DFT results

1. Be2Ta6B10H (space group P-62m), spin-unpolarized: r2SCAN volume 9.0 Å³ per atom
2. 550 °C-annealed GaAs with a GaP content of 50% and zinc doping of 10^18.25 cm⁻³ (growth conditions: 550 °C, anion share 0.57, 10^−1 bar hydrogen): our DFT code (r²SCAN) (remark: an upper limit) log10 of the compensating charge per cm³ 12
3. Cs-Pt compound CsPt2 (space group Cmmm), (111) slab: PBE surface energy 0.14 J/m²
4. HgS2O7 (space group C2/c): HSE06+D3 theoretical band gap 4.02 eV
5. calcium titanium sulfide Ca2TiS4 (space group Cmmm): PBEsol energy of formation -1.77 eV per atom
6. Lu2CaCF4 (space group R-3m): r2SCAN density 7.35 g/cm³, energy above competing phases 25 meV/atom, cohesive energy 5.97 eV/atom
7. sodium indium oxide Na5InO4 (space group Pmmn), neutral indium vacancy: r2SCAN change of the net moment by a vacancy 1 μB
8. RuB (ruthenium monoboride) (space group P-6m2), (10-10) slab: r2SCAN surface energy 2.88 J/m²
9. CsCl-type BiTh, (211) slab: PBE surface energy 0.76 J/m²
10. Al3AsTe3 (space group Cm): HSE06+D3 volume 27.3 Å³ per atom
11. Sr2MnFeO6 (space group P4/mmm): r²SCAN+U volume 11.3 Å³ per atom
12. 1.06 µm of In4AsP3, doped to 3e16 cm⁻³: PBEsol energy above the binaries 4.5 meV per atom
13. Dy5Pd2Al (space group I4/mcm): r2SCAN (remark: 4f moments left out) net moment 0.09 μB per atom
14. gallium titanium nitride Ga2Ti4N3 (space group R-3m), (0001) slab: PET-MAD transition-state energy for splitting H2 by a learned potential, which relaxed the structures 0.92 eV, energy of H2's fragments side by side by a learned potential, which relaxed the structures -0.17 eV
15. InScP2S6 (space group P-3): HSE06+D3 volume 22.6 Å³ per atom
16. P-doped Ge (80 nm, 2×10²⁰ cm⁻³) on Ga-doped Ge (5×10¹⁷ cm⁻³) annealed for 200 s at 690 °C: VASP (LDA) active dopant at the surface 4.20 10¹⁹ cm⁻³
17. Ba-Sr-Au-Ga compound BaSrAuGa (space group F-43m): r²SCAN+rVV10 density 6.80 g/cm³, energy above competing phases 143 meV/atom, cohesive energy 3.25 eV/atom, states at Fermi level 0.73 per eV per atom
18. KSi3P3 (space group P2/m), spin-unpolarized: r²SCAN+rVV10 density 2.10 g/cm³, cohesive energy 4.07 eV/atom
19. TiN on 1.8 nm HfO2 and 0.4 nm SiO2, cap plane with 1 Al, oxygen plane with 3 N: VASP (PBE) threshold voltage -0.163 V, log10 of the gate leakage -0.263 A/cm², effective work function 4.03 eV
20. H2N–Si–O–Si(CH2)–NH2 surface dimer under +2% strain: VASP (PBE, half hole) O 1s shift -0.85 eV, Si 2p shift of the right atom 1.37 eV
21. CaIn2S4 (calcium indium sulfide) (space group P-3m1), (0001) slab: r²SCAN+rVV10 surface energy 0.13 J/m²
22. yttrium nickel iodide Y2Ni2I (space group P-6m2): r²SCAN+rVV10, with faces that a learned potential relaxed and DFT didn't formation energy of a 5 nm particle, from slabs that a learned potential relaxed and DFT didn't -0.557 eV per atom
23. ThV2Al20 (space group Fd-3m): r2SCAN density 3.84 g/cm³, energy above competing phases -30 meV/atom, cohesive energy 4.01 eV/atom, states at Fermi level 0.34 per eV per atom
24. Zn(H2PO2)2 (zinc hypophosphite) (space group Pmma): r²SCAN+rVV10 energy of formation -1.23 eV per atom
25. potassium aluminum selenide KAlSe2 (space group I-42d): r2SCAN density 3.24 g/cm³, energy above competing phases 50 meV/atom, cohesive energy 3.68 eV/atom
26. tetragonal davemaoite (calcium metasilicate): r2SCAN volume 9.1 Å³ per atom [experimental value: CaSiO3 (P-1): volume = 13.23 Å³/atom (diffraction)]
27. NbLaO2F4 (space group P6_3/m): r²SCAN+rVV10 energy of formation -3.77 eV per atom
28. LaSI (lanthanum sulfide iodide) (space group P4/nmm): r²SCAN+D4 energy of formation -2.22 eV per atom
29. InSe, doped with 10^17.28 cm⁻³ Cd and 10^20.5 cm⁻³ Te, grown at 650 °C with anion share 0.71: HSE06 defect energies in mass action log10 of the holes per cm³ 16.66, log10 of the compensating charge per cm³ 16.48, log10 of the solubility per cm³ 17.49, supersaturation -0.0587 eV
30. In knocked out of InAs at +2.5% strain: PBEsol with the dimer method barrier against return 0.377 eV
31. YRh5 (space group P6/mmm): r²SCAN+rVV10 volume 16.5 Å³ per atom [experimental value: volume = 16.38 Å³/atom (diffraction)]
32. CeRh3B2 (space group P6/mmm), (10-11) surface: PBE surface energy 1.69 J/m²